Simulation summary

Task: estimate the PET-OMAD-S (machine-learned potential) result for MoNb (Pm-3m, No. 221) (uniaxially strained by -2% along [110]) (remark: without LO-TO splitting).
Answer: highest phonon wavenumber at q = 0 (without LO–TO splitting) 250 cm⁻¹

Task: estimate the HSE06 result for MoNb2TaC4 (Cm, No. 8).
Answer: calculated E_g 0.00 eV

Task: estimate the HSE06+D3 result for C6H18BGaO (P21/c, No. 14) (pressurized to 2 GPa).
Answer: electron effective mass m* 0.92 m₀

Q: What does CHGNet 0.3.0 (machine-learned potential) give for LiRuSi2O6 (R3)?
A: The C44 is 81.69 GPa, the Poisson's ratio ν_H in the Hill approximation is 0.322, the isotropic aggregate V_P is 8.079 km/s, the aggregate shear-wave velocity V_S is 4.144 km/s and the Debye temperature from elastic constants is 672.2 K.

Task: estimate the r2SCAN result for Zr2SnSrO6 (R3, No. 146) (remark: doubtful: two programs disagree under PBEsol).
Answer: avg. NN distance r_NN 2.130 Å, a 5.567 Å, unit cell dimension c 17.82 Å and average of the 6 shortest interatomic distances from the Zr site 2.116 Å

Task: estimate the optB88-vdW result for La3FeO6 (Cmc21) (spins ferromagnetic).
Answer: largest local spin magnetic moment μ_spin 3.825 μ_B

Q: What does HISS give for Bi2Cu4CoNi5 (Cm, No. 8)?
A: The calculated E_g is 0.00 eV.

Q: What does r2SCAN give for Ni3Sr4P (Pmm2, No. 25)?
A: The a is 4.176 Å, the b is 4.526 Å, the unit cell dimension c is 10.92 Å, the ρ is 4.485 g/cm3 and the avg. NN distance r_NN is 2.631 Å.

Q: What does r2SCAN give for thortveitite-type Sc2Ge2O7 (C2/m, No. 12) (pressurized to 12 GPa) (remark: doubtful: two programs disagree under PBEsol)?
A: The calculated E_g is 5.34 eV.

Q: What does PET-OMat-S (machine-learned potential) give for A15 AuTa3 (Pm-3n, No. 223) (-2% biaxial strain parallel to (111))?
A: The average volume per atom is 17.8 A^3/atom.
Experiment gives unstrained AuTa3 (Pm-3n) a volume of 17.78 Å³/atom (diffraction).

Q: What does rSCAN give for SiSe2 (I-42d, No. 122) (pressurized to 6 GPa)?
A: The electron effective mass m* is 0.37 m₀.

Task: estimate the r2SCAN result for Ru4CoNi3 (Imm2) (at 10 GPa).
Answer: density of states within about 0.2 eV of the Fermi energy 0.988 states/eV per atom, spin polarisation near the Fermi level 6.02 % and largest local spin magnetic moment μ_spin 1.675 μ_B

Task: estimate the HSE06 result for HgMg3N2O (P4/mmm, No. 123) (remark: doubtful).
Answer: directionally averaged hole effective mass (harmonic mean) 1.134 m₀

Task: estimate the PBEsol result for W3Si2 (P4/mbm, No. 127) (+2% biaxial strain parallel to (001)).
Answer: average volume per atom 14.4 A^3/atom

Task: estimate the PBE0 result for SnSe2 (P21/c, No. 14).
Answer: calculated E_g 3.11 eV
In experiments on SnSe2 (P-3m1), the band gap is 1.21 eV (300 K, piezoreflectance).

Task: estimate the WC result for Pb2ZrSnO6 (Pmm2) (+2% biaxial strain in the (001) plane).
Answer: electron effective mass m* 0.35 m₀

Q: What does BEEF-vdW give for CuPt5P (P4/mmm, No. 123) (uniaxially strained by +1.2% along [100])?
A: The average volume per atom is 15.5 A^3/atom.

Task: estimate the PET-OMat-S (machine-learned potential) result for MnMg3O4 (Pmmm, No. 47).
Answer: bulk modulus B_0 145 GPa

Q: What does r2SCAN give for Zr6CN5 (C2/m) (+2% uniaxial strain along [010])?
A: The density of states within about 0.4 eV of the Fermi energy is 0.278 states/eV per atom, the strain energy per atom is 5.792 meV atom⁻¹ and the uniaxial stress σ (positive in tension) is 7.527 GPa.

Task: estimate the r2SCAN result for In7Pb5 (Pmm2).
Answer: ρ 8.904 g/cm3, avg. NN distance r_NN 3.337 Å, a 3.341 Å, b 10.48 Å, unit cell dimension c 9.803 Å and average of the 12 shortest interatomic distances from the Pb site 3.466 Å

Q: What does r2SCAN give for V5ReRu4 (P4/mmm)?
A: The C33 is 406.3 GPa, the C44 is 109.6 GPa, the Poisson's ratio ν_H in the Hill approximation is 0.329, the isotropic aggregate V_P is 6.321 km/s, the aggregate shear-wave velocity V_S is 3.188 km/s and the Debye temperature from elastic constants is 447.8 K.

Task: estimate the optB86b-vdW result for HfPdAgAl (F-43m).
Answer: density of states within about 0.4 eV of the Fermi energy 0.422 states/eV per atom

Q: What does MACE-MPA-0 (machine-learned potential) give for D022 VAl3 (I4/mmm)?
A: The average volume per atom is 14.2 A^3/atom.

Task: estimate the LDA result for ordered In0.25Ga0.75N (R3m, No. 160) (in the InAl3N4 lattice).
Answer: calculated minimum direct band gap 0.920 eV
In the lab, In0.25Ga0.75N (alloy, wurtzite, P63mc) shows a band gap of 2.71 eV (film, spectroscopic ellipsometry).